Ga$_{2}$Al$_{2}$BAs$_{5}$ [R3m], +1.5% biaxial strain parallel to (10$\bar{1}$0) / r²SCAN+rVV10 / average volume per atom: 21.3 Å³/atom
Ti$_{3}$SnO$_{8}$ [C222] / DFT-LDA / average volume per atom: 11.7 Å³/atom
LiScTe$_{2}$ [P$\bar{3}$m1] / GAM / average volume per atom: 27.7 Å³/atom
Cl [Cmce], at 2 GPa / rVV10 / average volume per atom: 23.0 Å³/atom [observed: Cl (Cmce) at ambient pressure: volume = 28.35 Å³/atom (100 K, diffraction)]
GaAlN$_{2}$ [Cm] / DFT (r2SCAN) / average volume per atom: 10.9 Å³/atom
Sr$_{2}$AsCl [R$\bar{3}$m], +1% biaxial strain parallel to (0001) / r²SCAN+rVV10 / average volume per atom: 30.9 Å³/atom
Co$_{3}$IrNi [Cm] / DFT (PBEsol) / average volume per atom: 11.2 Å³/atom
Cu3O [P-31m] / DFT (r2SCAN) / average volume per atom: 10.7 Å³/atom